{"compound": "monoclinic Bi₂Hg₃S₂Cl₈", "space_group": "C2/m, No. 12", "system": "structure relaxed with r2SCAN+rVV10", "method": "mTASK", "computed direct gap Eg^dir [eV]": 4.38, "measured": "optical gap 3.26 eV (at an unstated temperature, by optical measurement)"}
{"compound": "fluorite-type strontium dichloride", "space_group": "Fm3̄m, No. 225", "method": "HSEsol", "computed direct gap Eg^dir [eV]": 6.68, "measured": "band gap 7.5 eV"}
{"compound": "SnP2S6", "space_group": "R3", "system": "on the r2SCAN+rVV10 structure", "method": "PBE0", "computed direct gap Eg^dir [eV]": 3.06}
{"compound": "monoclinic FeTe₂O₅Br", "space_group": "P2₁/c, No. 14", "method": "HSEsol", "computed direct gap Eg^dir [eV]": 2.90}
{"compound": "c-trizirconium tetranitride", "method": "HSE06+D3", "computed direct gap Eg^dir [eV]": 1.60, "measured": "band gap 1.6 eV (cubic Th3P4 type, direct; spectroscopy combined with theory, soft X-ray spectroscopy)"}
{"compound": "orthorhombic zinc monoarsenide", "space_group": "Pbca, No. 61", "method": "r2SCAN0", "computed direct gap Eg^dir [eV]": 2.18}
{"compound": "scheelite-type strontium molybdate(VI)", "system": "structure relaxed at the r²SCAN level", "method": "DD-r2SCANH with spin-orbit coupling", "computed direct gap Eg^dir [eV]": 6.65}
{"compound": "orthorhombic dicadmium stannate", "method": "HSE06 hybrid DFT", "computed direct gap Eg^dir [eV]": 2.11}
{"compound": "monoclinic RbBa₂P₅O₁₅", "space_group": "Pc, No. 7", "system": "structure relaxed at the r²SCAN level", "method": "r2SCANh", "computed direct gap Eg^dir [eV]": 6.92}
{"compound": "rhombohedral dithallium oxide", "space_group": "R3̄m, No. 166", "method": "PBE0", "computed direct gap Eg^dir [eV]": 1.87}
{"compound": "orthorhombic Ba₂BiInSe₅", "space_group": "Cmc2₁, No. 36", "system": "structure relaxed with r2SCAN+rVV10", "method": "G0W0 from PBE", "computed direct gap Eg^dir [eV]": 2.17}
{"compound": "hexagonal bismuth tellurium chloride", "space_group": "P6₃mc, No. 186", "method": "HSE06, corrected for spin-orbit coupling", "computed direct gap Eg^dir [eV]": 1.14, "measured": "band gap 0.77 eV (an absorption edge that doping may raise slightly, at 5 K, by infrared transmission, on thin flakes)"}
{"compound": "defect chalcopyrite HgIn2Te4", "space_group": "I-4", "system": "on the r2SCAN+rVV10 structure", "method": "DD-r2SCANH with spin-orbit coupling", "computed direct gap Eg^dir [eV]": 1.15, "measured": "band gap 0.86 eV (defect chalcopyrite (uncertain), 298 K)"}
{"compound": "vacancy-ordered double perovskite cesium hexaiodostannate(IV)", "system": "structure relaxed with r2SCAN+rVV10", "method": "r2SCANh", "computed direct gap Eg^dir [eV]": 0.80}
{"compound": "hexagonal Hg₃AsS₄Br", "space_group": "P6₃mc, No. 186", "system": "structure relaxed at the r²SCAN level", "method": "HSE06 with spin-orbit coupling", "computed direct gap Eg^dir [eV]": 2.57}
{"compound": "monoclinic iodine(I) chloride", "space_group": "P2₁/c, No. 14", "method": "r2SCANh", "computed direct gap Eg^dir [eV]": 2.83}